{"formula": "PtPdTe₂", "sg": "P3̄m1", "case": "under 4 GPa", "xc": "DFT (PBE)", "calculated band-gap energy [eV]": 0.00}
{"formula": "GaCuSe₂", "sg": "P6₃/mmc", "xc": "DFT-LDA", "calculated band-gap energy [eV]": 0.00, "observed": "GaCuSe2 (phase not stated): band gap 1.72 eV (single crystal, 77 K, lowest critical point, electroreflectance)"}
{"formula": "ordered Si₀.₅Ge₂.₅P₄", "sg": "Pm", "xc": "HSEsol", "calculated band-gap energy [eV]": 0.32}
{"formula": "PdSe", "sg": "P63/mmc", "xc": "DFT (PBEsol)", "calculated band-gap energy [eV]": 0.00, "observed": "PdSe (P42/m): band gap 0.2 eV (thermal gap)"}
{"formula": "Cu₅AuI₆", "sg": "P3m1", "case": "-1% biaxial strain parallel to (112̄0)", "xc": "DFT (PBEsol)", "calculated band-gap energy [eV]": 0.79}
{"formula": "chalcopyrite GaCuS₂", "case": "Cc input geometry", "xc": "HSEsol", "calculated band-gap energy [eV]": 1.89, "observed": "band gap 2.5 eV (chalcopyrite)"}
{"formula": "Al₂InAs₃", "sg": "P3m1", "case": "uniaxially strained by +2.4% along [0001]", "xc": "GW (G0W0 from PBE)", "calculated band-gap energy [eV]": 1.09}
{"formula": "Zn₅Cd₂STe₆", "sg": "R3m", "xc": "HSE06 hybrid DFT", "calculated band-gap energy [eV]": 1.09}
{"formula": "Sn₂PbBaF₈", "case": "isolated sheet", "xc": "HSE06 hybrid DFT", "calculated band-gap energy [eV]": 5.41}
{"formula": "SnC₃O₈", "sg": "C2", "xc": "GW (G0W0 from PBE)", "calculated band-gap energy [eV]": 5.27}
{"formula": "Pd₃Ru₃Sc₂C₂", "sg": "P4̄m2", "xc": "revPBE", "calculated band-gap energy [eV]": 0.00}
{"formula": "Pb3SSeTe", "sg": "P3m1", "xc": "HSE06 hybrid DFT", "calculated band-gap energy [eV]": 0.85}
{"formula": "diopside (MgCaSi₂O₆)", "sg": "C2/c", "case": "+2% (001) biaxial strain, out-of-plane dimension fixed", "xc": "HSE06@PBE", "calculated band-gap energy [eV]": 6.96}
{"formula": "PbZrCa₂O₆", "sg": "P4/mmm", "xc": "DFT (PBE)", "calculated band-gap energy [eV]": 2.39}
{"formula": "W2MoSi6", "sg": "C222", "case": "+4.5% uniaxial strain along [100], other dimensions held", "xc": "HSE06 hybrid DFT", "calculated band-gap energy [eV]": 0.34}
{"formula": "ordered Ga₀.₂₅Al₀.₇₅N", "sg": "Pm", "case": "under +1.2% shear between [100] and [010]", "xc": "SCAN", "calculated band-gap energy [eV]": 4.07, "observed": "Ga0.25Al0.75N (alloy, P63mc): band gap 5.2 eV (film, doped, 295 K, photoluminescence)"}
{"formula": "tetragonal TiPbO₃", "case": "-1.5% biaxial strain parallel to (100)", "xc": "GW (G0W0 from PBE)", "calculated band-gap energy [eV]": 3.34}
{"formula": "Hf₂PbBaO₆", "sg": "Pmm2", "xc": "GW (G0W0 from PBEsol)", "calculated band-gap energy [eV]": 4.46}
{"formula": "TaVO5", "sg": "C2/m", "case": "+2% biaxial strain in the (001) plane, other dimensions held", "xc": "DFT (PBE)", "calculated band-gap energy [eV]": 1.57}
{"formula": "BePbAs2", "sg": "R3m", "xc": "PBE+D3", "calculated band-gap energy [eV]": 0.00}
{"formula": "SnCl₄", "sg": "P2/c", "xc": "PBE+D3(BJ)", "calculated band-gap energy [eV]": 2.32}
{"formula": "PbLi₄Se₂I₂", "sg": "P4/mmm", "xc": "PBE+D3", "calculated band-gap energy [eV]": 0.76}
{"formula": "ordered BeI₁.₂₅Br₀.₇₅", "sg": "P1", "case": "-1.5% (001) biaxial strain, out-of-plane dimension fixed", "xc": "revPBE+D3(BJ)", "calculated band-gap energy [eV]": 4.33}
{"formula": "Zn₃Cd₃STe₅", "sg": "P3m1", "case": "constrained to the Hg₃Zn₃STe₅ lattice", "xc": "HSE06 hybrid DFT", "calculated band-gap energy [eV]": 1.28}
{"formula": "ordered W₀.₂₅Mo₀.₇₅S₂", "sg": "P6̄m2", "case": "+2% biaxial strain parallel to (0001)", "xc": "DFT-LDA", "calculated band-gap energy [eV]": 0.59}
{"formula": "Sc₂O₂S", "sg": "P6₃/mmc", "xc": "revPBE", "calculated band-gap energy [eV]": 2.11}
{"formula": "CuNi₂Co", "sg": "R3m", "case": "uniaxially strained by +1.2% along [112̄0]", "xc": "DFT (PBE)", "calculated band-gap energy [eV]": 0.00}
{"formula": "SnHfS₄", "sg": "Pc", "xc": "GW (G0W0 from PBE)", "calculated band-gap energy [eV]": 0.75}
{"formula": "SnSi3", "sg": "R3m", "xc": "DFT (PBEsol)", "remark": "doubtful: the gap is so narrow that the bands may be crossed or inverted", "calculated band-gap energy [eV]": 0.06}
{"formula": "Ga₂InN₃", "sg": "P6₃mc", "xc": "r2SCAN+D3(BJ)-ATM", "calculated band-gap energy [eV]": 0.97}
{"formula": "Ge₂InSbTe₅", "sg": "R3m", "xc": "HSE06 hybrid DFT", "calculated band-gap energy [eV]": 0.00}
{"formula": "Hf₂N₂O", "sg": "Cmc2₁", "xc": "HSE06@PBE", "calculated band-gap energy [eV]": 4.44}